First-principles data

Formula & Symmetry & Case & Method & Remark & Result & measured \\
\hline
Ni2Au3CuSn6 & P-31m & P-31m order with 33% unlike pairs & r2SCAN & - & D(E) averaged from about 0.4 eV below to about 0.4 eV above EF 0.367 states/eV per atom; energy measured from that of the P-31m ordering with an unlike-pair fraction of 67% 0.250 meV/atom & - \\
NiSr2O2Cl2 & I4/mmm & no spin & r2SCAN & - & D(E) averaged from about 0.4 eV below to about 0.4 eV above EF 0.491 states/eV per atom & - \\
MgCdSi2As4 & Ama2 & - & PBEsol & - & D(E) averaged from about 0.4 eV below to about 0.4 eV above EF 0.193 states/eV per atom; ΔE vs. I-4 order 101.6 meV/atom & - \\
Ga3Al5N7As & P3m1 & - & r2SCAN & - & D(E) averaged from about 0.4 eV below to about 0.4 eV above EF 0.069 states/eV per atom & - \\
C8H8O2Te2 & P-1 & at 1.5 GPa & r2SCAN+D3(BJ) & - & D(E) averaged from about 0.4 eV below to about 0.4 eV above EF 0.086 states/eV per atom & - \\
C26H12Cl4GaS14 & P21/m & - & HSE06+D3(BJ) & doubtful: the average over energy may be far from the value at the Fermi level itself, and can even change the other way & D(E) averaged from about 0.4 eV below to about 0.4 eV above EF 0.045 states/eV per atom & - \\
MnN & I4/mmm & -1% biaxial strain in the (001) plane & TM & - & D(E) averaged from about 0.4 eV below to about 0.4 eV above EF 0.419 states/eV per atom; largest local magnetic moment (spin contribution) 3.161 Bohr magnetons; strain energy 3.431 meV/atom; direction-averaged in-plane stress σip (positive for tension) -6.184 GPa & unstrained MnN (theta-MnN, tetragonally distorted NaCl type, I4/mmm): ordered moment = 3.3 μB (for Mn, 300 K, neutron powder diffraction) \\
AlFe14Si & Cmmm & - & GAM & - & D(E) averaged from about 0.4 eV below to about 0.4 eV above EF 0.706 states/eV per atom; DOS spin polarization near EF -43.72 %; largest local magnetic moment (spin contribution) 2.594 Bohr magnetons & - \\
Mn4HgGaC2 & P-6m2 & spins alternating (11-20) planes & PBEsol & - & D(E) averaged from about 0.4 eV below to about 0.4 eV above EF 0.800 states/eV per atom; largest local magnetic moment (spin contribution) 1.840 Bohr magnetons; energy difference ΔE with respect to the ferromagnetically initialised state 90.03 meV per Mn atom & - \\
HgSn2PbSe4 & Imma & Imma order with 46% unlike pairs & HSEsol & doubtful & D(E) averaged from about 0.4 eV below to about 0.4 eV above EF 0.178 states/eV per atom & - \\
Cd2InSn & P21/m & - & LDA & - & D(E) averaged from about 0.4 eV below to about 0.4 eV above EF 0.410 states/eV per atom & - \\
InAl7Ir2Ba2 & P2/m & - & PBEsol & doubtful & D(E) averaged from about 0.4 eV below to about 0.4 eV above EF 0.335 states/eV per atom & - \\
Mo2Y2O7 pyrochlore & - & +1.6% uniaxial strain along [001] & optPBE-vdW & - & D(E) averaged from about 0.4 eV below to about 0.4 eV above EF 0.294 states/eV per atom; DOS spin polarization near EF 88.84 %; largest local magnetic moment (spin contribution) 1.705 Bohr magnetons & - \\
Sn3AuPd5 & P63/mcm & at 5 GPa & r2SCAN & - & D(E) averaged from about 0.4 eV below to about 0.4 eV above EF 0.303 states/eV per atom & - \\
Ni4Sc8ZnLi3 & I4/mmm & - & vdW-DF3-opt2 & - & D(E) averaged from about 0.4 eV below to about 0.4 eV above EF 0.864 states/eV per atom & - \\
HfZrTiN3 & P21/m & - & optB88-vdW & - & D(E) averaged from about 0.4 eV below to about 0.4 eV above EF 0.356 states/eV per atom & - \\
In8CuAuNi2 & P422 & +1.5% shear strain between [001] and [110] & r2SCAN+SOC & - & D(E) averaged from about 0.4 eV below to about 0.4 eV above EF 0.404 states/eV per atom & - \\
Pt3Fe3Mn2 & R3m & - & r2SCAN & - & D(E) averaged from about 0.4 eV below to about 0.4 eV above EF 0.609 states/eV per atom; largest local magnetic moment (spin contribution) 3.783 Bohr magnetons & - \\
Sn6Mn5 & Immm & - & r2SCAN & not the ground state; doubtful: it relaxed to a cell whose proportions differ from the given one's by over 8% & D(E) averaged from about 0.4 eV below to about 0.4 eV above EF 0.614 states/eV per atom; DOS spin polarization near EF -32.20 %; largest local magnetic moment (spin contribution) 4.193 Bohr magnetons & - \\
NiCoFe14 & I4/mmm & +2% biaxial strain in the (001) plane & PBEsol+SOC & - & D(E) averaged from about 0.4 eV below to about 0.4 eV above EF 0.938 states/eV per atom; largest local magnetic moment (spin contribution) 2.457 Bohr magnetons; maximum absolute site-resolved orbital moment m_orb 0.075 Bohr magnetons & - \\
HfNbS4 & P-3m1 & +2.4% uniaxial strain along [1-100], other dimensions held & HSE06 & - & D(E) averaged from about 0.4 eV below to about 0.4 eV above EF 0.296 states/eV per atom & - \\
Ni3CoPd2Pt2Mn4 & I4mm & - & PBEsol & - & D(E) averaged from about 0.4 eV below to about 0.4 eV above EF 1.079 states/eV per atom; DOS spin polarization near EF -4.49 %; largest local magnetic moment (spin contribution) 3.623 Bohr magnetons & - \\
SnAlCu10 & P-62m & - & PBEsol & - & D(E) averaged from about 0.4 eV below to about 0.4 eV above EF 0.303 states/eV per atom & - \\
B2 FeRh & Pm-3m & - & HSE06 & - & D(E) averaged from about 0.4 eV below to about 0.4 eV above EF 0.430 states/eV per atom; DOS spin polarization near EF -64.93 %; largest local magnetic moment (spin contribution) 3.647 Bohr magnetons & ordered moment = 3.3 μB (CsCl type, for Fe, antiferromagnetic phase, neutron diffraction) \\
AlNb2TiC2 & P63/mmc & +1.12% shear strain between [1-100] and [0001] & PBEsol & - & D(E) averaged from about 0.4 eV below to about 0.4 eV above EF 0.302 states/eV per atom; strain energy 0.796 meV/atom; shearing stress (τ) 1.784 GPa & - \\
Cu2Au8Mn & C2/m & - & r2SCAN & - & D(E) averaged from about 0.4 eV below to about 0.4 eV above EF 0.289 states/eV per atom; DOS spin polarization near EF -3.83 %; largest local magnetic moment (spin contribution) 4.374 Bohr magnetons & - \\
CrTa2Hf3N6 & P3m1 & - & AM05 & - & D(E) averaged from about 0.4 eV below to about 0.4 eV above EF 0.355 states/eV per atom; DOS spin polarization near EF 20.44 %; largest local magnetic moment (spin contribution) 1.965 Bohr magnetons & - \\
Hg3Zn3Se5Te & C2/m & - & LDA & - & D(E) averaged from about 0.4 eV below to about 0.4 eV above EF 0.277 states/eV per atom & - \\
SnFe3Te2 & P63/mmc & - & rVV10 & - & D(E) averaged from about 0.4 eV below to about 0.4 eV above EF 0.779 states/eV per atom; DOS spin polarization near EF -20.61 %; largest local magnetic moment (spin contribution) 2.561 Bohr magnetons; K_MCA (> 0 for an easy axis) 2.754 MJ/m³; local orbital moment on the most magnetic species 0.078 Bohr magnetons & - \\
Pb2Si11C & Imm2 & - & r2SCAN & - & D(E) averaged from about 0.4 eV below to about 0.4 eV above EF 0.165 states/eV per atom & - \\
WReS2Se2 & Pm & - & TASK & - & D(E) averaged from about 0.4 eV below to about 0.4 eV above EF 0.148 states/eV per atom & - \\
Ni7GeSi6 & P4/mmm & - & vdW-DF2 & - & D(E) averaged from about 0.4 eV below to about 0.4 eV above EF 0.357 states/eV per atom & - \\